Computed values

Ga5InPSb5 (space group Pmm2); SevenNet-l3i5 (machine-learned potential); Voigt–Reuss–Hill shear modulus 19.04 GPa; aggregate Young's modulus Y (VRH) 48.59 GPa
PbSrBa2F4Cl2I2 (space group Pm); SevenNet-l3i5+D3(BJ) (machine-learned potential); Voigt–Reuss–Hill shear modulus 13.75 GPa; aggregate Young's modulus Y (VRH) 36.32 GPa; highest zone-center phonon frequency of the computed cell 280.4 1/cm; E_mix (ref. BaSrF2ClI and BaPbF2ClI, both Pm) -7.163 meV per atom
Al7Ni6Ru (space group P4/mmm); MACE-MPA-0 (machine-learned potential); Voigt–Reuss–Hill shear modulus 78.41 GPa; aggregate Young's modulus Y (VRH) 204.2 GPa; second-order elastic constant C11 231.0 GPa; second-order elastic constant C12 144.9 GPa; second-order elastic constant C13 138.3 GPa; second-order elastic constant C33 242.2 GPa
Cd4Zn2Se3Te3 (space group Cm); Stillinger-Weber (force field); Voigt–Reuss–Hill shear modulus 26.62 GPa; aggregate Young's modulus Y (VRH) 68.81 GPa; highest zone-center phonon frequency of the computed cell 298.8 1/cm; E_mix (ref. Cd2SeTe and Zn2SeTe, both P3m1) 5.138 meV per atom
ordered AlAs0.25P0.75 (space group Cm); GFN1-xTB (tight binding); Voigt–Reuss–Hill shear modulus 35.39 GPa; aggregate Young's modulus Y (VRH) 90.64 GPa; highest zone-center phonon frequency of the computed cell 382.4 1/cm; E_mix (ref. AlAs and AlP, both P63mc) -20.40 meV per atom; isotropic Poisson ratio (VRH) 0.281; Vickers hardness (empirical model) 5.343 GPa
Sn3SiO8 (space group P2); SevenNet-0+D3(BJ) (machine-learned potential); Voigt–Reuss–Hill shear modulus 86.35 GPa; aggregate Young's modulus Y (VRH) 226.8 GPa; highest zone-center phonon frequency of the computed cell 755.1 1/cm; E_mix (ref. SnO2 and SiO2, both Pbcn) 62.55 meV per atom; isotropic Poisson ratio (VRH) 0.313; longitudinal wave velocity of the polycrystalline aggregate 7.018 km/s
Bi3SbSe3Te3 (space group Cm); PET-OMAD-S (machine-learned potential); Voigt–Reuss–Hill shear modulus 17.23 GPa; aggregate Young's modulus Y (VRH) 43.50 GPa; isotropic Poisson ratio (VRH) 0.262; longitudinal wave velocity of the polycrystalline aggregate 2.671 km/s; polycrystalline transverse sound velocity 1.516 km/s; elastic-constant Debye temperature T_D 160.9 K
ordered Sn0.75Si0.25 (space group P-4m2); GGA-PBE; Voigt–Reuss–Hill shear modulus 26.08 GPa; aggregate Young's modulus Y (VRH) 65.25 GPa; ΔH_mix from the Fd-3m end members Si and Sn 111.4 meV per atom; isotropic Poisson ratio (VRH) 0.251; longitudinal wave velocity of the polycrystalline aggregate 3.975 km/s; polycrystalline transverse sound velocity 2.292 km/s
TlLi3Te3 (space group Pm-3m); PET-MAD-S 1.6 (machine-learned potential); Voigt–Reuss–Hill shear modulus 12.79 GPa; aggregate Young's modulus Y (VRH) 33.08 GPa; second-order elastic constant C11 54.94 GPa; second-order elastic constant C12 12.64 GPa; second-order elastic constant C44 9.02 GPa; isotropic Poisson ratio (VRH) 0.294
Hf2Zr2CN3 (space group I4/mmm); PET-OMAD-S (machine-learned potential); Voigt–Reuss–Hill shear modulus 153.7 GPa; aggregate Young's modulus Y (VRH) 380.8 GPa; highest zone-center phonon frequency of the computed cell 595.4 1/cm; E_mix (ref. ZrHfN2 and ZrHfC2, both P4/mmm) -40.93 meV per atom
SnCaTe2 (space group P4/mmm); GGA-PBEsol; Voigt–Reuss–Hill shear modulus 23.84 GPa; aggregate Young's modulus Y (VRH) 60.54 GPa; isotropic Poisson ratio (VRH) 0.270; longitudinal wave velocity of the polycrystalline aggregate 3.719 km/s; polycrystalline transverse sound velocity 2.089 km/s; elastic-constant Debye temperature T_D 219.2 K
NiFe4 (space group C2/m); EAM (force field); Voigt–Reuss–Hill shear modulus 71.89 GPa; aggregate Young's modulus Y (VRH) 190.5 GPa
GaInAlScO6 (space group R3); GGA-PBEsol; Voigt–Reuss–Hill shear modulus 89.74 GPa; aggregate Young's modulus Y (VRH) 234.0 GPa; second-order elastic constant C11 345.4 GPa; second-order elastic constant C12 160.7 GPa; second-order elastic constant C13 120.7 GPa; second-order elastic constant C33 302.9 GPa
Ni3Co6VTa2 (space group R3m); SevenNet-0 (machine-learned potential); Voigt–Reuss–Hill shear modulus 57.60 GPa; aggregate Young's modulus Y (VRH) 159.3 GPa; highest zone-center phonon frequency of the computed cell 268.2 1/cm; E_mix (ref. VCo2Ni and TaCo2Ni, both R-3m) 22.46 meV per atom; isotropic Poisson ratio (VRH) 0.383; longitudinal wave velocity of the polycrystalline aggregate 5.244 km/s
ordered Sn0.25Si0.25Ge0.5O2 (space group P-1); GGA-PBE; Voigt–Reuss–Hill shear modulus 119.5 GPa; aggregate Young's modulus Y (VRH) 303.4 GPa; highest zone-center phonon frequency of the computed cell 751.3 1/cm; isotropic Poisson ratio (VRH) 0.270; longitudinal wave velocity of the polycrystalline aggregate 7.770 km/s; polycrystalline transverse sound velocity 4.361 km/s
face-centered cubic Pd; WC; Voigt–Reuss–Hill shear modulus 50.26 GPa; aggregate Young's modulus Y (VRH) 139.4 GPa; second-order elastic constant C11 241.3 GPa; second-order elastic constant C12 188.6 GPa; second-order elastic constant C44 77.31 GPa; isotropic Poisson ratio (VRH) 0.387; vs experimental value: shear modulus = 50 GPa, Young's modulus = 121 GPa, C11 = 227.1 GPa (fcc, 298 K), C12 = 176 GPa (cubic, single crystal), C44 = 71.2 GPa (0 K, adiabatic), Poisson's ratio = 0.39 (296 K, annealed)
Se (space group P3_121); PBE+D3(BJ); Voigt–Reuss–Hill shear modulus 18.50 GPa; aggregate Young's modulus Y (VRH) 45.29 GPa; second-order elastic constant C11 35.20 GPa; second-order elastic constant C12 9.67 GPa; second-order elastic constant C13 26.03 GPa; second-order elastic constant C33 97.98 GPa; vs experimental value: shear modulus = 9 GPa, Young's modulus = 23.4 GPa (hexagonal, isotropic average of single-crystal elastic constants, ultrasonics), C11 = 19.8 GPa (single crystal), C12 = 7.1 GPa (hexagonal, single crystal, 300 K), C13 = 25.2 GPa (trigonal, single crystal, 298 K), C33 = 74.1 GPa (hexagonal, single crystal, 300 K)
ordered Cd0.4Zn0.6S0.8Se0.2 (space group R3m); Stillinger-Weber (force field); Voigt–Reuss–Hill shear modulus 38.22 GPa; aggregate Young's modulus Y (VRH) 98.24 GPa; second-order elastic constant C11 128.7 GPa; second-order elastic constant C12 50.46 GPa; second-order elastic constant C13 47.69 GPa; second-order elastic constant C33 137.4 GPa
Ni2RuCo2Si10 (space group Imm2); MACE-MPA-0 (machine-learned potential); Voigt–Reuss–Hill shear modulus 46.03 GPa; aggregate Young's modulus Y (VRH) 127.1 GPa; highest zone-center phonon frequency of the computed cell 381.6 1/cm; isotropic Poisson ratio (VRH) 0.380; longitudinal wave velocity of the polycrystalline aggregate 6.881 km/s; polycrystalline transverse sound velocity 3.023 km/s
ordered Ba0.5Sr0.5Hf0.5Ti0.5O3 (space group F-43m); GGA-PBE; Voigt–Reuss–Hill shear modulus 99.91 GPa; aggregate Young's modulus Y (VRH) 248.9 GPa; highest zone-center phonon frequency of the computed cell 789.2 1/cm; isotropic Poisson ratio (VRH) 0.246; longitudinal wave velocity of the polycrystalline aggregate 6.637 km/s; polycrystalline transverse sound velocity 3.853 km/s
AlGaO3 (space group R3); SevenNet-0 (machine-learned potential); Voigt–Reuss–Hill shear modulus 95.81 GPa; aggregate Young's modulus Y (VRH) 243.9 GPa; second-order elastic constant C11 374.3 GPa; second-order elastic constant C12 150.2 GPa; second-order elastic constant C13 77.52 GPa; second-order elastic constant C33 284.7 GPa
Al4CuPt (space group R-3m); PET-MAD-S 1.6 (machine-learned potential); Voigt–Reuss–Hill shear modulus 48.06 GPa; aggregate Young's modulus Y (VRH) 125.5 GPa; second-order elastic constant C11 168.5 GPa; second-order elastic constant C12 76.67 GPa; second-order elastic constant C13 71.21 GPa; second-order elastic constant C33 192.6 GPa
ordered SnS0.5Se1.5 (space group Pc); PET-OMat-S+D3(BJ) (machine-learned potential); Voigt–Reuss–Hill shear modulus 19.26 GPa; aggregate Young's modulus Y (VRH) 49.37 GPa; isotropic Poisson ratio (VRH) 0.281
AlSc2YN4 (space group Pmmm); PET-OMAD-S (machine-learned potential); Voigt–Reuss–Hill shear modulus 135.3 GPa; aggregate Young's modulus Y (VRH) 330.0 GPa; highest zone-center phonon frequency of the computed cell 647.9 1/cm; isotropic Poisson ratio (VRH) 0.219; longitudinal wave velocity of the polycrystalline aggregate 8.843 km/s; polycrystalline transverse sound velocity 5.302 km/s